| Formula | Space group | Case | Method | Remark | Result | lab value |
|---|---|---|---|---|---|---|
| O5STe | P-1 | - | G0W0 from r²SCAN, before the exciton | - | calculated E_g (G0W0, no excitonic correction) 5.84 eV | - |
| As2K8Te | R-3m | - | r²SCAN+rVV10 | - | mean atomic volume 39 A^3/atom | - |
| AlSbTeZn | Pmn2_1 | temperature: 300 | r2SCAN meta-GGA | - | c-axis lattice thermal conductivity at room temperature from the Boltzmann transport equation with r2SCAN 13.60 W/mK | - |
| Cd2K2O7Si2 | P-31m | - | PBE0 | - | calculated min. direct gap 5.50 eV; calculated SOC-corrected band gap 5.10 eV; D_calc 4.60 g cm⁻³; signed distance to the hull of all other phases (positive above) 22 meV per atom | - |
| BaBiCa | I4/mmm | - | r²SCAN+rVV10 | - | D_calc 5.50 g cm⁻³; signed distance to the hull of all other phases (positive above) -56 meV per atom; energy of cohesion 3.38 eV atom⁻¹; D(E_F) 0.13 per eV per atom | - |
| double perovskite La2LiO6Ru | - | - | r2SCAN meta-GGA | - | mean atomic volume 12 A^3/atom | volume = 12.20 Å³/atom (diffraction) |
| B2CrV | Amm2 | (111) surface, NSP calculation | r2SCAN meta-GGA | - | specific surface energy 3.1 J m-2 | - |
| Ge4SSe3 | Pmn2_1 | - | r²SCAN+rVV10 | - | net magnetic moment μ 0.0 μ_B/atom | - |
| Ca2MgPd2 | Immm | (011) surface | r2SCAN meta-GGA | - | specific surface energy 0.9 J m-2 | - |
| Mg2ScSn | P4/mmm | - | r²SCAN, harmonic | - | r2SCAN-calculated lowest optical vibrational frequency at Γ (minus sign for imaginary modes) 143 1/cm; highest optical phonon frequency at the Gamma point calculated with r2SCAN without LO/TO splitting 275 1/cm; min. cell-doubling phonon freq. (r2SCAN, imaginary as negative) 87 1/cm; max. imag. phonon freq. (r2SCAN, listed as negative, 0 if none) 0 1/cm; phonon cutoff frequency from r2SCAN 300 1/cm; mean phonon wavenumber at the r²SCAN level 178 1/cm | - |
| BaLa2Te3 | P-3m1 | - | r2SCAN meta-GGA | - | net magnetic moment μ 0.0 μ_B/atom | - |
| BeO4Y2 | Pnma | - | r2SCAN meta-GGA | - | D_calc 4.58 g cm⁻³; signed distance to the hull of all other phases (positive above) 26 meV per atom; energy of cohesion 6.92 eV atom⁻¹ | - |
| Cs3AlO3 | P21/c | - | r²SCAN0 | - | net magnetic moment μ 0.0 μ_B/atom | - |
| Al3FeGe2Sc3 | P-62m | - | r²SCAN, with independent particles | - | optical constant k of the film at 248 nm 2.47; refractive index n of the film at 248 nm 2.09 | - |
| GaGe3Ni4 | Pmc2_1 | (010) surface, NSP calculation | r2SCAN meta-GGA | - | specific surface energy 1.3 J m-2 | - |
| HgMgSc2 | Fm-3m | - | r²SCAN+rVV10 | - | formation energy per atom -0.3 eV atom⁻¹ | - |
| gadolinium aluminum garnet (Al5Gd3O12) | - | - | r2SCAN meta-GGA | - | modulus of rigidity 109 GPa; Young modulus 273 GPa | - |
| SZn | P6_222 | - | AMSET without the carriers' screening of phonons (r²SCAN's bands fitted to HSE06's, with spin-orbit coupling) | - | Fröhlich scattering fraction for electrons in the impurity-free crystal at 600 K 97 %; AMSET n-type PF_best/PF_worst at 600 K and the optimal doping for the best axis 1.0; maximum n-type power factor along the best axis at 600 K (AMSET) 3.6 μW/(cm K²); electron conductivity σ_n at 600 K (10¹⁹ electrons/cm³, AMSET) 101 S/cm; electron mobility at n = 10¹⁹ cm⁻³ and 600 K (AMSET) 63 cm²/(V s) | - |
| InO3Si | P-31m | - | ensemble Monte Carlo (on r²SCAN's valleys corrected by HSE06) | - | electron v_avg from x = 0 to 50 nm under an applied field of 100 kV/cm 1.22 10⁷ cm/s; electron drift velocity under an applied field of 100 kV/cm 1.29 10⁷ cm/s | - |
| B2 BaS | - | - | PBE0 | - | calculated bandgap 3.1 eV | BaS (rock salt, Fm-3m): band gap = 3.8 eV |
| brownmillerite Al2Ca2O5 | - | - | Boltzmann equation in r²SCAN | - | fractional contribution of intermode tunnelling to κ_ph at T = 600 K from the phonon Boltzmann equation in r2SCAN 36.62 %; r2SCAN Boltzmann-transport lattice thermal conductivity anisotropy (highest/lowest direction) at 600 K 1.19; 600 K lattice thermal conductivity (LTC) in the lowest-κ direction from r2SCAN Boltzmann transport calculations 2.97 W/mK; r2SCAN BTE mode-averaged phonon linewidth normalized by frequency at 600 K 7.48 %; κ_l,avg at T = 600 K (r²SCAN) 3.24 W/mK | - |
| Mg2S4SeZn3 | Cmc2_1 | - | r2SCAN meta-GGA | - | mean atomic volume 21 A^3/atom | - |
| S4Sc3 | I4/mmm | - | r2SCAN meta-GGA | - | r2SCAN λ⟨ω²⟩ with spin-orbit correction where applied 217 meV²; ω_log (r2SCAN, with any SOC correction) 26.6 meV | - |
| Au5Pt4 | I4/mmm | - | vdW-DF-cx | - | formation energy per atom 0.0 eV atom⁻¹ | - |
| DyGa3Ru | Pm-3m | - | r2SCAN meta-GGA | 4f moments left out | net magnetic moment μ 0.0 μ_B/atom | - |
| NaNb3O8 | Ibam | - | r2SCAN meta-GGA | - | net magnetic moment μ 0.0 μ_B/atom | - |
| K3DySb2O6 | P-3m1 | - | r2SCAN meta-GGA | - | D_calc 4.58 g cm⁻³; signed distance to the hull of all other phases (positive above) -50 meV per atom | - |
| rock salt AsDy | - | - | r2SCAN meta-GGA | 4f moments left out | net magnetic moment μ 0.0 μ_B/atom | - |
| MoNb2Ti3 | P2_1/m | - | r²SCAN with the coupling to phonons | - | γ (r2SCAN) 24.47 mJ/(mol K²) | - |
| Ge2Ir2Th | P4/nmm | - | r2SCAN meta-GGA | - | ρ(300 K) 69 μΩ-cm | - |
| Zn2Ge2As3P | C2 | - | r²SCAN+rVV10 | - | net magnetic moment μ 0.0 μ_B/atom | - |
| Ba3O5Si | I4/mcm | - | HSE06 hybrid DFT | - | electronic contribution to the dielectric constant 3.42; wavenumber of the lowest optical phonon at the Γ point 37 1/cm; highest zone-centre vibrational frequency including the LO shift 962 1/cm | - |